DFT results

r2SCAN run on CrB-type ScSi finished: magnetization M = 0.00 μ_B/atom
r2SCAN0 run on Ba2ErNbO6 (Fm-3m) finished: volume per atom = 14.7 Å^3/atom
HSE06 run on Mn7F16 (C2/m) (remark: with a line 93% as strong at 394 cm⁻¹) finished: position of the strongest IR peak (HSE06) = 558 cm⁻¹
r2SCAN with independent particles and HSE06's gap, where absorption reaches 1 per μm run on Na2ThF6 (P321), gap: HSE06, wavelength: 150, thickness: 500 (remark: by direct transitions alone, 0.16 eV above the indirect gap) finished: absorption onset (α = 1 μm⁻¹) = 9.24 eV
r2SCAN run on Ti4TaC4 (I4/m) finished: shear modulus G = 160 GPa, Young's modulus E = 389 GPa
r2SCAN run on Sr2MnTeO6 (P2_1/c), (100) face finished: surface formation energy = 1.19 J/m^2
r2SCAN run on Sr2NiIrO6 (I4/m) finished: volume per atom = 12.1 Å^3/atom
r2SCANh run on orthorhombic CaGe2O5 finished: volume per atom = 10.8 Å^3/atom [measured: CaGe2O5 (P1): volume = 11.28 Å³/atom (diffraction)]
anisotropic Eliashberg theory in r2SCAN run on MoAl12 (Im-3) finished: r2SCAN superconducting critical temperature from the anisotropic Eliashberg equations with any spin–orbit coupling (SOC) correction applied = 0.0 K
r2SCAN run on Ta2Ru (I4/mmm) finished: enthalpy of formation = -0.34 eV/atom
r2SCAN run on Sc2HfN2 (Immm) finished: magnetization M = 0.00 μ_B/atom
r2SCAN with spin-orbit coupling run on Ga2AlTe3 (C2/m) finished: E_inv (r2SCAN, negative for inverted bands) = 1.74 eV